Calculated properties

Within PET-MAD-S 1.6+D3(BJ) (machine-learned potential), monoclinic ZrICl (No. 12) is found to have a V/N of 26.9 Å³/atom.

monoclinic Na2AuCoO4 (No. 6) ((100)-plane biaxial strain: -2%) was studied in PBEsol, where its V/N equals 13.5 Å³/atom.

Within PBEsol, orthorhombic MnCu3Al2 (No. 65) (external pressure of 8 GPa) is found to have a V/N of 11.9 Å³/atom.

Experimentally, Ba2MnTeO6 (Fm-3m) has a volume of 13.84 Å³/atom (100 K, diffraction). Within PBEsol, tetragonal Ba2MnTeO6 (No. 139) (remark: not the ground state) is found to have a V/N of 13.6 Å³/atom.

Ru5Al3 (Cmmm) was studied in PET-OMat-S (machine-learned potential) (remark: not the ground state), where its V/N equals 13.8 Å³/atom.

Within r2SCAN, U2Ir2In (P4/mbm) (remark: doubtful) is found to have a V/N of 21.2 Å³/atom.

orthorhombic ScZr2As (No. 63) was studied in PBEsol, where its V/N equals 20.3 Å³/atom.

Within r2SCAN, monoclinic Au2CuSn4 (No. 12) (external pressure of 0.5 GPa) is found to have a V/N of 22.4 Å³/atom.

Experiment gives unstrained ZnTe (P63mc) a volume of 27.59 Å³/atom (diffraction). wurtzite ZnTe (P63mc) (+3% biaxial strain in the (11-20) plane) was studied in PBEsol, where its V/N equals 28.9 Å³/atom.

Within PBEsol, WNbV2C3 (R3m) is found to have a V/N of 10.6 Å³/atom.

RaAg2SiS4 (I222) was studied in PET-MAD-S 1.6 (machine-learned potential) (remark: doubtful: it relaxed to a cell whose proportions differ from the given one's by over 8%), where its V/N equals 24.2 Å³/atom.

TaVSi2As2 (P4mm) (+1.2% biaxial strain in the (110) plane) was studied in LDA, where its V/N equals 14.9 Å³/atom.

orthorhombic WRu6Al5 (No. 65) was studied in PET-OMat-S (machine-learned potential), where its V/N equals 13.8 Å³/atom.

Within SevenNet-0 (machine-learned potential), orthorhombic Ti2W2Co2NiPt (No. 65) is found to have a V/N of 13.7 Å³/atom.

Within HSE06, MoPt7 (P-6m2) is found to have a V/N of 15.1 Å³/atom.

cubic RuPtP (No. 216) ((110)-plane biaxial strain: -1%) was studied in PBEsol, where its V/N equals 14.1 Å³/atom.

Within PBEsol, monoclinic Mg2Ge2P3As (No. 5) is found to have a V/N of 22.6 Å³/atom.

W2MoCrN4 (P-6) was studied in PBEsol, where its V/N equals 9.4 Å³/atom.

Within rev-vdW-DF2, rhombohedral Sb2B3N3P2 (No. 160) is found to have a V/N of 12.2 Å³/atom.

In experiments on Bi3O4Cl (C2/c), the volume is 18.66 Å³/atom (293 K, diffraction). tetragonal Bi3O4Cl (No. 123) was studied in PBEsol, where its V/N equals 17.1 Å³/atom.

Within HSE06, cubic SnZn3 (No. 221) is found to have a V/N of 18.2 Å³/atom.

Within r2SCAN, orthorhombic WNb2MoAs4 (No. 25) is found to have a V/N of 16.9 Å³/atom.

monoclinic Cs2Mg2Zn6As3P3 (No. 5) (C2 chemical order, 67% hetero-pairs) was studied in HSE06, where its V/N equals 23.5 Å³/atom.

Within optB88-vdW, tetragonal NbZn2Tl (No. 123) is found to have a V/N of 17.5 Å³/atom.

Within PBEsol, Cs2LuScSe4 (R-3m) is found to have a V/N of 29.0 Å³/atom.

In experiments on In2Te3 (F-43m), the volume is 35.18 Å³/atom (diffraction). Bi2Te3-type indium(III) telluride was studied in r2SCAN+rVV10, where its V/N equals 30.8 Å³/atom.

Within PET-MAD-S 1.6 (machine-learned potential), tetragonal Pt4Au2InGa (No. 123) is found to have a V/N of 16.3 Å³/atom.

Within MACE-MPA-0+D3(BJ) (machine-learned potential), trigonal TiZr3S4Se4 (No. 156) ([1-100] axis strained uniaxially by +1%) is found to have a V/N of 22.8 Å³/atom.

When C18H15NO2 (P21) at ambient pressure is measured, the volume is 9.53 Å³/atom (193 K, diffraction). Within HSE06+D3, monoclinic C18H15NO2 (No. 4) (external pressure of 1.5 GPa) is found to have a V/N of 8.5 Å³/atom.

Within PBEsol, hexagonal TiCoGe (No. 189) (external pressure of 10 GPa) is found to have a V/N of 12.6 Å³/atom.

monoclinic Ba2ZnAsBi (No. 11) was studied in PBEsol, where its V/N equals 34.7 Å³/atom.

Within LAK, tetragonal K2AgBr7 (No. 139) is found to have a V/N of 36.5 Å³/atom.